First-principles data

Fe4ScCa (F-43m, cubic) by MACE-MPA-0 (machine-learned potential) (remark: without LO-TO splitting) => top zone-centre optical mode 225 1/cm
GaB3N2P2 (P-6m2, hexagonal) by GFN1-xTB (tight binding) (remark: without LO-TO splitting) => top zone-centre optical mode 930 1/cm
TiSiO4 (Cmmm) by PBE (remark: without LO-TO splitting) => top zone-centre optical mode 833 1/cm
Cd3S2Se (P3m1, trigonal), biaxially strained by -3% in the (0001) plane by Stillinger-Weber (force field) (remark: without LO-TO splitting) => top zone-centre optical mode 385 1/cm
Ga2InB2N5 (I-4m2, tetragonal) by PBEsol (remark: without LO-TO splitting) => top zone-centre optical mode 976 1/cm
RbLiTa2O6 (Pmm2) by MACE-MPA-0 (machine-learned potential) (remark: without LO-TO splitting) => top zone-centre optical mode 826 1/cm
YAlO3 (R-3c), +1.5% biaxial strain in the (0001) plane by SevenNet-0+D3(BJ) (machine-learned potential) (remark: without LO-TO splitting) => top zone-centre optical mode 733 1/cm
TiSiC2 (P63mc, hexagonal), (0001) in-plane biaxial strain of -3%, no out-of-plane cell relaxation by PBEsol (remark: without LO-TO splitting) => top zone-centre optical mode 846 1/cm
Ge2SnSe2Te (I4/mmm, tetragonal) by MACE-MPA-0 (machine-learned potential) (remark: without LO-TO splitting) => top zone-centre optical mode 138 1/cm
pyrochlore Nb2Hg2O7, biaxially strained by +0.5% in the (001) plane by MACE-MPA-0 (machine-learned potential) (remark: without LO-TO splitting) => top zone-centre optical mode 811 1/cm
PdTh2 (I4/mcm, tetragonal) by PBEsol (remark: without LO-TO splitting) => top zone-centre optical mode 149 1/cm
Mo2Ta2CN3 (C2/m, monoclinic) by MACE-MPA-0 (machine-learned potential) (remark: doubtful: it relaxed to a cell whose proportions differ from the given one's by over 8%; without LO-TO splitting) => top zone-centre optical mode 567 1/cm
rock-salt ytterbium monoselenide (Fm-3m, cubic) by PBEsol (remark: without LO-TO splitting) => top zone-centre optical mode 137 1/cm
Hg6YLu (R-3m, rhombohedral) by MACE-MPA-0 (machine-learned potential) (remark: without LO-TO splitting) => top zone-centre optical mode 113 1/cm
WSeTe (P63mc, hexagonal), biaxially strained by +1.5% in the (0001) plane by PBE+D3(BJ) (remark: without LO-TO splitting) => top zone-centre optical mode 276 1/cm
ordered LiCl0.8Br0.2 (I4/mmm, tetragonal), under 8 GPa pressure by r²SCAN+rVV10 (remark: without LO-TO splitting) => top zone-centre optical mode 438 1/cm [measured: LiCl0.8Br0.2 (alloy, Fm-3m): highest zone-centre phonon = 189 cm⁻¹ (film, 295 K, far-infrared transmission minimum)]
molybdenum ditelluride, 2D slab by LDA (remark: without LO-TO splitting) => top zone-centre optical mode 299 1/cm
In3AlP2Bi2 (R3m) by SevenNet-l3i5 (machine-learned potential) (remark: without LO-TO splitting) => top zone-centre optical mode 311 1/cm
cubic RbGeBr3 (Pm-3m) by PBEsol (remark: without LO-TO splitting) => top zone-centre optical mode 84 1/cm
AlBNP (P-6m2) by PBE+D3(BJ) (remark: without LO-TO splitting) => top zone-centre optical mode 1022 1/cm
InMo3Te3 (P63/m, hexagonal), uniaxially strained by +2% along [11-20], zero transverse strain by PBE (remark: without LO-TO splitting) => top zone-centre optical mode 268 1/cm
Cd2Sc (P6/mmm, hexagonal), under 3 GPa pressure by PBEsol (remark: without LO-TO splitting) => top zone-centre optical mode 182 1/cm
tellurium-I, +1.6% [11-20] uniaxial strain by r²SCAN+D3(BJ)-ATM (remark: without LO-TO splitting) => top zone-centre optical mode 141 1/cm [measured: unstrained Te (hexagonal (trigonal) tellurium, P3121): highest zone-centre phonon = 141.1 cm⁻¹ (Raman)]
HfZrSc2O7 (Cmc21, orthorhombic) by SevenNet-0+D3(BJ) (machine-learned potential) (remark: without LO-TO splitting) => top zone-centre optical mode 816 1/cm
AlGa3B2N6 (Cm, monoclinic) by PET-OMAD-S (machine-learned potential) (remark: without LO-TO splitting) => top zone-centre optical mode 953 1/cm
SnGaScMgN4 (Pm, monoclinic) by r2SCAN (remark: without LO-TO splitting) => top zone-centre optical mode 691 1/cm
AlGa2In2Sb5 (R3m, rhombohedral), biaxially strained by -0.75% in the (0001) plane by PBE (remark: without LO-TO splitting) => top zone-centre optical mode 303 1/cm
Al3SbAs2 (Imm2) by revPBE (remark: without LO-TO splitting) => top zone-centre optical mode 341 1/cm
HfO2 (P42/nmc), +4.5% biaxial strain in the (001) plane by PBEsol (remark: without LO-TO splitting) => top zone-centre optical mode 635 1/cm [measured: unstrained HfO2 (P21/c): highest zone-centre phonon = 773 cm⁻¹ (Raman scattering)]
cupric oxide (P42/mmc, tetragonal) by PBEsol (remark: without LO-TO splitting) => top zone-centre optical mode 548 1/cm [measured: CuO (monoclinic tenorite, C2/c): highest zone-centre phonon = 633.5 cm⁻¹ (powder, in situ Raman)]
zinc silicon nitride (P-6m2, hexagonal) by PET-OMAD-S (machine-learned potential) (remark: without LO-TO splitting) => top zone-centre optical mode 642 1/cm
MgCdSSe (R3m), +2.4% uniaxial strain along [0001] by PET-OMat-S (machine-learned potential) (remark: without LO-TO splitting) => top zone-centre optical mode 311 1/cm